Compound & Space group & Case & Theory & Remark & Result & experimental value \\
\hline
AlV4S8 & F-43m & - & PBE+D3 & - & lattice parameter a 9.523 Å & a = 9.656 Å (X-ray powder diffraction) \\
AlTi$_{2}$C MAX phase & - & - & MS2 & without LO-TO splitting & highest-frequency Γ mode without LO–TO splitting 660 1/cm & - \\
B20 CrSi & - & - & PET-OMat (a learned potential that was trained on PBE), at its own relaxed structure and not DFT's & - & mean atomic volume 12 Å^3/atom & volume 12.33 Å³/atom (diffraction) \\
SmCrO3 & Pnma & - & PBE+U & - & sound velocity, longitudinal 6.48 km s⁻¹; transverse sound velocity v$_{t}$ 3.57 km s⁻¹; T$_{D}$ 521 K & - \\
spinel CdCr2S4 & Fd-3m & - & rev-vdW-DF2 & - & mean atomic volume 19 Å^3/atom & volume 19.05 Å³/atom (diffraction) \\
rhombohedral perovskite AlLaO$_{3}$ & - & - & r2SCAN+D4 & - & bulk modulus K 204 GPa & bulk modulus 190 GPa \\
B6O & R-3m & - & r2SCAN0 & - & theoretical E$_{g}$^dir 3.66 eV & - \\
1:2 ordered perovskite Ta$_{2}$MgBa$_{3}$O$_{9}$ & - & - & BEEF-vdW & - & mean atomic volume 14 Å^3/atom & volume 13.65 Å³/atom (diffraction) \\
1T-PtS$_{2}$ & - & - & revPBE & it relaxed far from the starting structure & frequency of the highest optical mode at Γ with LO–TO splitting 320 1/cm & - \\
Sn$_{3}$Y$_{5}$ & P6$_{3}$/mcm & - & rVV10 & - & net spin moment 0.0 μB/atom & - \\
K2NiF4-type ZrBa$_{2}$S$_{4}$ & - & - & vdW-DF3-opt2 & - & formation enthalpy -2.1 eV/atom & - \\
α-GaAgO$_{2}$ & R$\bar{3}$m & on the r2SCAN structure & AFQMC, under hydrostatic pressure & in a supercell of 12 atoms, carried to the infinite crystal by the RPA & bulk modulus K 150 GPa & bulk modulus 169 GPa (3-layer polytype, powder, synchrotron XRD to 9.7 GPa) \\
Tl2Hg3Se4 & C2/c & - & SCAN & - & lattice parameter a 12.249 Å; unit cell dimension b 6.895 Å; c-axis lattice parameter 13.756 Å; unit cell parameter beta 115.99 degrees & - \\
orthorhombic CaCl$_{2}$ & Pnnm & - & HSE & - & theoretical energy gap 6.9 eV & band gap 10.5 eV (single crystal, XPS and quantum yield) \\
MnNa$_{2}$Ge$_{2}$Se$_{6}$ & I4/mcm & - & optB88-vdW & - & lattice parameter a 7.796 Å; c-axis lattice parameter 19.067 Å & a = 7.772, c = 19.077 Å (153 K, diffraction) \\
NaH$_{3}$Se$_{2}$O$_{6}$ & P2$_{1}$/c & - & vdW-DF3-opt2 & - & lattice parameter a 5.743 Å; unit cell dimension b 4.741 Å; c-axis lattice parameter 11.594 Å; unit cell parameter beta 118.63 degrees & - \\